Formula  Symmetry  Case  Functional  Remark  Result  measured
Ag3RbSe2  C2/m, monoclinic  (100) surface plane, 15.0 Å film  r2SCAN+SOC  -  calculated E_gap 0.33 eV  -
SnZrHf2Se8  P3m1, trigonal  S replacing Se (site 2 of 8), 1 in 24  HSE06+D3(BJ)  doubtful: it includes the strain energy of another functional's geometry  substitution energy -0.43 eV  -
Ti5Se4  I4/m, tetragonal  (001) surface plane, 6.9 Å film  HSEsol  doubtful: it includes the strain energy of another functional's geometry  surface energy γ 1.52 J/m^2  -
AgTeSe4  P2/c, monoclinic  (110) surface plane, 7.9 Å film  HISS  -  DOS within ~0.2 eV of EF 0.285 states/eV per atom  -
CsCaBr3 (cesium calcium bromide)  Cmcm, orthorhombic  (100) surface plane, 6.4 Å film  HSE12s  -  calculated E_gap 4.19 eV  -
V4In2CN  P-3m1  P substituting for C, 1 in 4  DFT-HSE06  -  substitution energy 0.38 eV  -
FeLa  R-3m, rhombohedral  Zr replacing La, 1 in 14  HISS  -  DOS within ~0.4 eV of EF 0.647 states/eV per atom; spin polarisation of the electronic states near the Fermi level -10.35 %; cell spin magnetic moment 27.18 μ_B; maximum spin magnetic moment on a single atom 2.829 μ_B  -
Al2InAs3  Cc, monoclinic  Ga replacing In, 1 in 8  HISS  -  calculated widest gap in the density of states around EF 2.426 eV; calculated HOMO-LUMO energy gap ΔEHL 2.426 eV  -
GaBN2  Amm2, orthorhombic  -  PET-OMat-S (machine-learned potential)  doubtful: it includes the strain energy of another functional's geometry  mixing enthalpy with respect to P-6m2 BN and P-6m2 GaN 185.2 meV/atom  -
Sn2AlHf5  C2/c, monoclinic  neutral Al vacancy, 32-atom cell  MS-PBEl  -  DOS within ~0.4 eV of EF 0.935 states/eV per atom  -
TiMn2Ga5  I4/mmm  (100) surface, 7.6 Å film  vdW-DF-C09  doubtful: it includes the strain energy of another functional's geometry  surface energy γ 1.77 J/m^2  -
SrNb2O6 (strontium metaniobate)  P-31m, trigonal  -  DFT-HSE06  -  calculated E_gap 5.39 eV  SrNb2O6 (P21/c): band gap = 4.18 eV (powder, UV-vis diffuse reflectance absorption edge)
Sb4STe5  C2/m, monoclinic  isolated sheet, 2 layers  r2SCAN+D3(BJ)  -  cleavage energy Ecl 0.33 J/m^2  -
Al2CoY  Cmcm, orthorhombic  (001) surface plane, 14.0 Å film  DFT-HSE06  -  calculated E_gap 0.00 eV  -
VNICl3  -  isolated sheet  DFT-PBEsol  -  CBM depth below vacuum 5.44 eV  -
ScYSe2  P-3m1, trigonal  (10-10) surface plane, 9.9 Å film  HISS  -  calculated E_gap 0.00 eV  -
In3AuCo  P3m1, trigonal  (11-20) surface plane, 6.7 Å film  DFT-HSE06  doubtful: it includes the strain energy of another functional's geometry  surface energy γ 0.89 J/m^2  -
AgY2Mg  P4/mmm, tetragonal  -  HISS  -  calculated E_gap 0.00 eV  -
CuNb2Ti  P4mm, tetragonal  neutral Ti on the Nb site (next to 2 Cu, 8 Nb and 4 Ti), 32-atom cell, from the pure elements  DFT-PBEsol  -  defect formation enthalpy ΔHf 0.14 eV  -
Ga2Ru2La  I4/mmm, tetragonal  -  DFT-r2SCAN  -  cell length a 4.468 angstrom; lattice parameter c 9.433 angstrom  -
In4La3Ge  I4/mcm, tetragonal  Sb replacing Ge, 1 in 4  DFT-HSE06  -  substitution energy -1.14 eV  -
A15 tungsten  -  substitutional Ag (14-fold site), 3.12% Ag  DFT-r2SCAN  -  cell length a 5.056 angstrom; average of the 14 shortest interatomic distances from the doping site 2.947 angstrom; ΔV_atom/V_atom 0.154 %  -
Ru3Co2Rh3  Pmm2  -  DFT-PBEsol  -  formation enthalpy 0.07 eV/atom  -
Cd3ZnS2Te2  P3m1  -  Stillinger-Weber (force field)  -  lowest Γ-point phonon frequency excluding acoustic modes (imaginary reported as negative) 44.00 1/cm  -
BeO  P42/mnm  As substituting for Be, 1 in 16  PBEsol+SOC  -  cell spin magnetic moment 0.998 μ_B; maximum spin magnetic moment on a single atom 0.387 μ_B; highest atom-resolved orbital moment mL in absolute value 0.019 μ_B  -
Au2Nb  P6/mmm, hexagonal  Ga replacing Nb, 1 in 9  PET-MAD-S 1.6 (machine-learned potential)  -  substitution energy 0.44 eV  -
NiCo3SiGe  Pmn2_1, orthorhombic  (100) surface plane, 7.4 Å film  DFT-PBEsol  -  magnetic moment per atom 0.39 μB per atom  -
Mo4SSe4Te3  Cm  neutral Mo-on-Te antisite (site 1 of 3), 24-atom cell, from the pure elements  r2SCAN+rVV10  -  defect formation enthalpy ΔHf 4.07 eV  -
Y2Mg3Si3N8  Pm, monoclinic  neutral H at an interstitial site, 32-atom cell, from the pure elements  DFT-HSE06  doubtful: it includes the strain energy of another functional's geometry  defect formation enthalpy ΔHf 0.77 eV  -
Al4CuAg  P3m1, trigonal  -  DFT-HSE06  doubtful  DOS within ~0.2 eV of EF 0.276 states/eV per atom  -
AlInZr2  P4/mmm, tetragonal  (110) surface plane, 4.3 Å film  DFT-PBEsol  -  DOS within ~0.2 eV of EF 1.919 states/eV per atom  -
VP4 (vanadium tetraphosphide)  C2/m, monoclinic  (001) surface plane, 4.9 Å film  r2SCAN+rVV10  -  DOS within ~0.2 eV of EF 0.767 states/eV per atom  -